First-principles data

| compound | space group | case | functional | remark | result | experiment |
|---|---|---|---|---|---|---|
| Sr2ZrHfO6 | Amm2 | started as Cm | PBEsol | - | calculated smallest direct gap 3.890 eV | - |
| tetragonal AlCoLa2O6 | No. 123 | - | WC | - | magnetic moment 0.11 μB/atom | - |
| trigonal MoNbP3Ta | No. 156 | -1% biaxial strain in the (0001) plane | PBE | - | calculated band gap 0.00 eV | - |
| rhombohedral Ga2O6SrTi | No. 155 | on the lattice of SrAl2TiO6 | r2SCAN | doubtful | hole mass (harmonic mean over directions) 1.738 m_e | - |
| WPI | P-6m2 | - | LDA | - | density of states within about 0.2 eV of the Fermi level 0.554 states/eV per atom | - |
| monoclinic Cu2GaInO4 | No. 12 | at 7.5 GPa | MACE-MPA-0 (machine-learned potential) | - | volume 12.2 Å³/atom | - |
| orthorhombic Ca2F2O | No. 65 | - | LDA | doubtful | hole mass (harmonic mean over directions) 2.550 m_e | - |
| Cs2SiBrI5 | I4mm | - | B3LYP | - | calculated smallest direct gap 1.350 eV | - |
| trigonal HgSeTe2Zn2 | No. 156 | -2.4% biaxial strain in the (0001) plane | Stillinger-Weber (force field) | - | volume 27.2 Å³/atom | - |
| orthorhombic BN2Sc | No. 51 | on the lattice of AlBN2 | optB86b-vdW | - | density of states within about 0.2 eV of the Fermi level 0.177 states/eV per atom | - |
| trigonal Al2Zn | No. 164 | -2% biaxial strain in the (0001) plane | PBE | doubtful: the k-mesh, or the interpolation on it, may be too coarse | lowest optical phonon at the zone centre (negative if imaginary) 87.33 cm⁻¹ | - |
| orthorhombic AlAs4B3 | No. 25 | at 1.5 GPa | PBE+D3(BJ) | - | volume 18.3 Å³/atom | - |
| cubic P4TlY3Zn | No. 215 | -1.6% uniaxial strain along [111] | PBE | - | hole mass (harmonic mean over directions) 0.813 m_e; energy relative to the unstrained cell 0.461 meV/atom; uniaxial stress, positive in tension -0.271 GPa | - |
| monoclinic Mo2TaW | No. 10 | +1% biaxial strain in the (001) plane | SCAN | - | density of states within about 0.2 eV of the Fermi level 0.386 states/eV per atom; mean Fermi velocity 7.667 10⁵ m/s | - |
| antiperovskite Cr3GaN | No. 221 | - | PBE | - | formation energy -0.25 eV/atom | - |
| VTe2 (vanadium(IV) telluride) | - | 2D slab | LDA | doubtful | density of states within about 0.2 eV of the Fermi level 0.895 states/eV per atom; largest spin moment on one atom 0.061 μB | - |
| monoclinic InN4ScY2 | No. 10 | -1.5% biaxial strain in the (010) plane, other dimensions held | MACE-MPA-0+D3(BJ) (machine-learned potential) | without LO-TO splitting | highest zone-center phonon 594 cm-1 | - |
| monoclinic IrPtSi2 | No. 11 | +1.5% biaxial strain in the (001) plane | WC | - | density of states within about 0.2 eV of the Fermi level 0.148 states/eV per atom | - |
| tetragonal O6Si2Ti | No. 139 | - | PBE | doubtful: it includes the strain energy of another functional's geometry | formation energy -1.85 eV/atom | - |
| hcp scandium | No. 194 | - | PET-MAD-S 1.6 (machine-learned potential) | - | shear modulus (Hill average) 34.80 GPa; Young's modulus (Hill average) 84.08 GPa; elastic constant C11 97.10 GPa; elastic constant C12 26.80 GPa; elastic constant C13 24.17 GPa; elastic constant C33 88.11 GPa | shear modulus = 29.1 GPa (CRC handbook value), Young's modulus = 78 GPa (polycrystal, 298 K), C11 = 98.1 GPa (α, close-packed hexagonal, single crystal, 300 K), C12 = 39.7 GPa (hcp, 300 K), C13 = 29.5 GPa (single crystal, 300 K), C33 = 106.2 GPa (single crystal, 300 K) |
| antifluorite dirubidium selenide | - | +2.4% biaxial strain in the (110) plane | PBE | without LO-TO splitting | highest zone-center phonon 92 cm-1 | - |
| Sc2AlN3 | I4/mmm | - | PET-MAD-S 1.6 (machine-learned potential) | - | elastic constant C44 197.7 GPa | - |
| orthorhombic Al4As3P | No. 25 | - | r2SCAN | - | longest distance from Al to its first shell of neighbours 2.463 Å | - |
| GeAs2S2Te2 | Imm2 | - | PET-MAD-S 1.6 (machine-learned potential) | - | volume 25.2 Å³/atom | - |